{"formula": "trigonal indium gallium nitride InGa₃N₄", "sg": "P3m1", "xc": "r2SCAN", "elastic stiffness c33 [GPa]": 364.9, "elastic stiffness c44 [GPa]": 74.67, "Poisson's ratio from the Hill-averaged bulk and shear moduli": 0.280, "calculated Vickers hardness (empirical relation) [GPa]": 13.74, "polycrystalline P-wave velocity [km/s]": 6.837, "speed of sound (shear waves, polycrystal) [km/s]": 3.779}
{"formula": "tetragonal As₃In₅Sb₂", "sg": "I4̄m2", "xc": "MACE-MPA-0 (machine-learned potential)", "mean atomic volume [A^3/atom]": 32}
{"formula": "tetragonal intermetallic ThRu₂Pb₂", "sg": "I4/mmm", "xc": "r2SCAN", "mean atomic volume [A^3/atom]": 23}
{"formula": "orthorhombic scandium tin bismuth oxide ScSn₂BiO₆", "sg": "Amm2", "xc": "r2SCAN", "near-Fermi-level density of states (DOS, window half-width ≈ 0.2 eV) [states/eV per atom]": 0.412}
{"formula": "hexagonal cesium rubidium magnesium iodide CsRbMg₂I₆", "sg": "P6̄m2", "xc": "LDA", "reciprocal of the direction-averaged inverse hole effective mass [m_0]": 0.757}
{"formula": "ZnAu2Sb2", "sg": "I4/mmm", "xc": "r2SCAN+SOC", "near-Fermi-level density of states (DOS, window half-width ≈ 0.2 eV) [states/eV per atom]": 0.502}
{"formula": "cubic Ga₄NSb₃", "sg": "P4̄3m", "xc": "r2SCAN", "lowest zone-centre optic mode frequency (negative when imaginary) [cm-1]": 66.61}
{"formula": "tetragonal Hg₃S₂Te", "sg": "I4/mmm", "xc": "r2SCAN+rVV10", "formation energy per atom [eV per atom]": -0.1}
{"formula": "CoGe2", "sg": "Cmce", "xc": "LDA", "near-Fermi-level density of states (DOS, window half-width ≈ 0.4 eV) [states/eV per atom]": 0.420}
{"formula": "orthorhombic O₂Si", "sg": "C222₁", "case": "(100) biaxial strain, ε = -1.5%", "xc": "GLLB-SC", "m_e* [m_0]": 0.58, "lab value": "O2Si (amorphous): electron mass 0.5 m_e (film, tunnelling effective mass, thermally grown thin oxide, Fowler-Nordheim tunnelling)"}
{"formula": "rhombohedral Ge₉Si", "sg": "R3m", "xc": "MACE-MPA-0 (machine-learned potential)", "Hill-averaged shear modulus G_H [GPa]": 43.20, "Young's modulus (Voigt–Reuss–Hill average) [GPa]": 108.7, "elastic stiffness c11 [GPa]": 140.0, "elastic stiffness c12 [GPa]": 46.31, "elastic stiffness c13 [GPa]": 38.09, "elastic stiffness c33 [GPa]": 148.2}
{"formula": "gold bromide AuBr", "case": "freestanding sheet", "xc": "vdW-DF", "calculated direct band gap [eV]": 0.657}
{"formula": "C16 RhZr₂", "xc": "PBEsol", "remark": "without LO-TO splitting", "maximum zone-center phonon frequency (no LO-TO splitting) [cm-1]": 207}
{"formula": "TaWMoS6", "case": "sheet, +2.4% biaxial strain in its plane", "xc": "PET-OMAD-S (machine-learned potential)", "lowest zone-centre optic mode frequency (negative when imaginary) [cm-1]": 87.27}
{"formula": "rhombohedral magnesium zinc oxide MgZnO₂", "sg": "R3̄m", "xc": "PBE+rVV10L", "calculated direct band gap [eV]": 2.248, "lab value": "MgZnO2 (alloy, P63mc): band gap 4.5 eV (film)"}
{"formula": "trigonal cesium rhodium silver carbide Cs₄RhAgC₄", "sg": "P3̄m1", "xc": "PBEsol", "remark": "doubtful", "reciprocal of the direction-averaged inverse hole effective mass [m_0]": 1.288}
{"formula": "rhombohedral cesium rubidium hydride CsRbH₂", "sg": "R3̄m", "xc": "HSE06@PBE", "calculated band gap [eV]": 3.4}
{"formula": "HfSc3", "sg": "P-6m2", "xc": "LDA", "formation energy per atom [eV per atom]": 0.0}
{"formula": "CuZr", "sg": "Cm", "xc": "PBEsol", "near-Fermi-level density of states (DOS, window half-width ≈ 0.2 eV) [states/eV per atom]": 1.001, "E − E(CsCl-type) [meV atom⁻¹]": -31.57}
{"formula": "monoclinic SiSn", "sg": "Cm", "case": "-2% [010] uniaxial strain", "xc": "PBEsol", "calculated band gap [eV]": 0.0}
{"formula": "B2NSb", "sg": "P-6m2", "xc": "rev-vdW-DF2", "lowest zone-centre optic mode frequency (negative when imaginary) [cm-1]": -324.4}
{"formula": "trigonal ruthenium cobalt nickel silicide RuCoNiSi₆", "sg": "P3m1", "case": "(0001) biaxial strain, ε = +2%", "xc": "PBEsol", "near-Fermi-level density of states (DOS, window half-width ≈ 0.2 eV) [states/eV per atom]": 0.364, "E_strained − E_unstrained [meV atom⁻¹]": 10.04, "mean in-plane normal stress in the tension-positive convention [GPa]": 5.487}
{"formula": "hexagonal CCo₂O", "sg": "P6̄m2", "xc": "PBEsol+U", "near-Fermi-level density of states (DOS, window half-width ≈ 0.2 eV) [states/eV per atom]": 0.292, "average v_F [10⁵ m/s]": 3.728, "spin polarization around the Fermi energy [%]": 22.55, "maximum local spin moment [Bohr magnetons]": 1.886}
{"formula": "MoPdGe2", "sg": "P21", "xc": "PBEsol", "mean atomic volume [A^3/atom]": 15}
{"formula": "monoclinic SeSn₃Te₂", "sg": "C2/m", "case": "-0.8% [010] uniaxial strain", "xc": "PET-MAD-S 1.6 (machine-learned potential)", "mean atomic volume [A^3/atom]": 31}
{"formula": "TaNbP2", "sg": "P1", "xc": "PBE", "formation energy per atom [eV per atom]": -1.0}
{"formula": "tetragonal potassium silver fluoride K₂AgF₄", "sg": "I4/mmm", "case": "(110) biaxial strain, ε = -0.75%", "xc": "vdW-DF-C09", "mean atomic volume [A^3/atom]": 17, "lab value": "unstrained K2AgF4 (Cmce): volume 17.95 Å³/atom (200 K, diffraction)"}
{"formula": "HgF2", "sg": "Fm-3m", "xc": "HSE06@PBE", "calculated band gap [eV]": 3.0}
{"formula": "trigonal MoS₂Se₂Ta", "sg": "P3m1", "case": "(0001) biaxial strain, ε = -3%", "xc": "PW91", "near-Fermi-level density of states (DOS, window half-width ≈ 0.2 eV) [states/eV per atom]": 0.439}
{"formula": "orthorhombic NbO₆Si₂", "sg": "C222", "xc": "PBE", "formation energy per atom [eV per atom]": -2.6}
{"formula": "rhombohedral zirconium oxide Zr₃O", "sg": "R3̄c", "xc": "PBE", "mean atomic volume [A^3/atom]": 18, "lab value": "volume 17.83 Å³/atom (diffraction)"}
{"formula": "MgCl2", "case": "sheet", "xc": "PBEsol", "reciprocal of the direction-averaged inverse hole effective mass [m_0]": 0.988}